HSE06@PBE predicts that Li2TaNbO6 (C2) (-2.25% biaxial strain in the (001) plane) has a theoretical band gap Eg of 5.5 eV.
DFT (PBEsol) predicts that tetragonal Rb₂PdAgF₆ (I4/mmm) (uniaxially strained by -1% along [001]) has a volume per atom of 16 Å3/atom.
optB88-vdW gives Mo2SSe3 (P-3m1) a volume per atom of 21 Å3/atom.
DFT (LDA) predicts that rhombohedral InAlMgO₄ (R3m) (shear strain of +1.5% between the [112̄0] and [0001] directions) has a ΔE vs. the undeformed cell of 0.534 meV per atom and a τ of 1.035 GPa.
DFT (PBEsol) gives WMo2N3 (C2/m) (+2.4% uniaxial strain along [001]) a volume per atom of 10 Å3/atom.
DFT (LDA) gives a sheet of In₃GaSe₃S (in-plane strain: -0.75%, biaxial) an ionization energy of 6.1 eV.
DFT (PBE) gives Nb3VO8 (Cmmm) an a of 6.782 Å, a cell length b of 6.848 Å, a unit cell dimension c of 6.003 Å, a ρ_calc of 5.451 g/cm^3 and an average nearest-neighbor distance of 2.014 Å.
PBE+U gives RbGdNb2O7 (P4/mmm) a largest single-site spin moment (m_max) of 6.840 Bohr magnetons.
DFT (PBE) predicts that orthorhombic Co₃Cu₃Sn₂ (Pmm2) has a total magnetic moment per atom of 0.4 μB/atom.
DFT (LDA) predicts that δ-WN (-1% biaxial strain parallel to (0001)) has a softest optical mode frequency at q = 0 (negative if unstable) of 490.6 cm^-1.
MACE-MPA-0 (machine-learned potential) predicts that La2CuIn (P4/mmm) has a volume per atom of 28 Å3/atom.
DFT (PBEsol) predicts that AlN (uniaxially strained by +0.5% along [11̄00]) has a static εr of 9. Measurements on unstrained AlN (wurtzite, P63mc) find a static permittivity of 8.5 (300 K).
DFT (PBEsol) gives orthorhombic InSc₂Al₃N₆ (Amm2) a theoretical band gap Eg of 1.5 eV.
DFT (r2SCAN) gives trigonal WMoN₂ (P3m1) (+2% biaxial strain parallel to (0001)) a DOS within ~0.4 eV of EF of 0.375 states/eV per atom and a mean biaxial stress (tension positive) of 13.79 GPa.
rigid-ion Morse (force field) predicts that tetragonal BaTiO3 (P4mm) (+0.75% biaxial strain in the (001) plane) (remark: doubtful) has a volume per atom of 13 Å3/atom. Experimentally, unstrained BaTiO3 (P4mm) has a volume of 12.85 Å³/atom (diffraction).
MACE-MPA-0 (machine-learned potential) predicts that W3Ti (R-3m) has a volume per atom of 16 Å3/atom.
DFT (PBE) gives a sheet of SbNbSe₄ (in-plane strain: +3%, biaxial) an average nearest-neighbor distance of 2.654 Å, an out-of-plane distance between the outermost atoms of 3.026 Å, a shortest center-to-vertex distance in the Nb coordination polyhedron of 2.595 Å and a d_max from Nb to its first coordination shell of 2.658 Å.
DFT (PBEsol) gives NiSn (Pm-3m) a volume per atom of 16 Å3/atom. As measured, NiSn (P63/mmc) has a volume of 18.18 Å³/atom (diffraction).
DFT (PBEsol) gives orthorhombic SrPbRu₂O₆ (Amm2) (+0.8% biaxial strain parallel to (001)) a DOS within ~0.2 eV of EF of 0.540 states/eV per atom, a ΔE vs. the undeformed cell of 1.402 meV per atom and a mean biaxial stress (tension positive) of 2.584 GPa.
MACE-MPA-0 (machine-learned potential) predicts that tetragonal Pb₂HfSnO₆ (P4/m) has a volume per atom of 14 Å3/atom.
DFT (PBEsol) gives tetragonal ScHfCu₂ (P4/mmm) (uniaxially strained by -0.5% along [100]) a DOS within ~0.2 eV of EF of 1.117 states/eV per atom, a ΔE vs. the undeformed cell of 0.037 meV per atom and an axial stress under uniaxial loading (tensile positive) of -0.202 GPa.
DFT (PBEsol) gives CaSnO2S (P4/mmm) an enthalpy of formation of -1.6 eV per atom.
DFT (PBEsol) gives monoclinic ZrWO₅ (Pm) a volume per atom of 14 Å3/atom.
PET-MAD-S 1.6 (machine-learned potential) gives trigonal GaAlNAs (P3m1) a volume per atom of 16 Å3/atom.